trigonal Pt₂YLiP₂ [P3̄m1] was studied in r²SCAN, where its volume equals 16.1 Å³ per atom. trigonal nickel indium sulfide (NiIn₂S₄) [P3̄m1] was studied in r²SCAN, where its volume equals 23.0 Å³ per atom. Within r²SCAN, tetragonal In₅AgSe₈ [P4̄2m] is found to have a volume of 29.1 Å³ per atom. When In5AgSe8 (P-42m) is measured, the volume is 27.86 Å³/atom (diffraction). Within GGA-PBE, La3Al [Fm-3m] is found to have a volume of 30.9 Å³ per atom. double perovskite NaCs₂SbCl₆ [Fm3̄m] was studied in GGA-PBE, where its volume equals 32.9 Å³ per atom. CrRh2O4 [I41/amd] was studied in r2SCAN+U, where its volume equals 11.0 Å³ per atom. hexagonal CuNi₄La [P6̄m2] was studied in r²SCAN, where its volume equals 14.2 Å³ per atom. SrMnO2 [P3121] was studied in r2SCAN+rVV10, where its volume equals 14.9 Å³ per atom. Within r²SCAN, orthorhombic Sr₂AgTlO₄ [Cmmm] is found to have a volume of 15.7 Å³ per atom. Within r²SCAN, TaNbOs [Cmmm] is found to have a volume of 16.5 Å³ per atom. Within r²SCAN, NaLiTa2S4 [P-3m1] is found to have a volume of 16.6 Å³ per atom. Within r2SCAN+U, monoclinic Al₂Ni₂O₅ [C2/m] is found to have a volume of 9.4 Å³ per atom.